With r²SCAN, we obtain for MgSb2SrZn [P3m1] a theoretical bandgap of 0.68 eV.
Calculations on Al10C10Ca4Mg [C2/m] with HSE yield a theoretical bandgap of 1.81 eV.
Calculations on Br4H2Zn3 [Fdd2] with HSE yield a theoretical bandgap of 4.93 eV.
With TASK, we obtain for SiP (silicon phosphide) [P-3c1] a theoretical bandgap of 1.55 eV. Experimentally, SiP (Cmc21) has a band gap of 1.71 eV.
With DD-RSH-CAM with spin-orbit coupling, we obtain for BrCaCsI3Na [Pnma] a theoretical bandgap of 5.62 eV.
With r²SCAN+rVV10, we obtain for Hf3S6Y [C2/m] a theoretical bandgap of 0.00 eV.
With r²SCAN, we obtain for Al6ScY [P4/mmm] a theoretical bandgap of 0.00 eV.
With DD-r²SCANH with spin-orbit coupling, we obtain for F6GaIn [Pn-3] a theoretical bandgap of 10.74 eV.
Calculations on Cd3ZnSe4 [P-43m] with r²SCAN+rVV10 yield a theoretical bandgap of 1.17 eV.
Calculations on ORe3Zr3 [Fd-3m] with r²SCAN yield a theoretical bandgap of 0.00 eV.
With DD-RSH-CAM with spin-orbit coupling, we obtain for NaCuInAlTe4 [I-4] a theoretical bandgap of 1.75 eV.
With HSE, we obtain for CaO12Ta2Ti2Zn2 [P-1] a theoretical bandgap of 4.94 eV.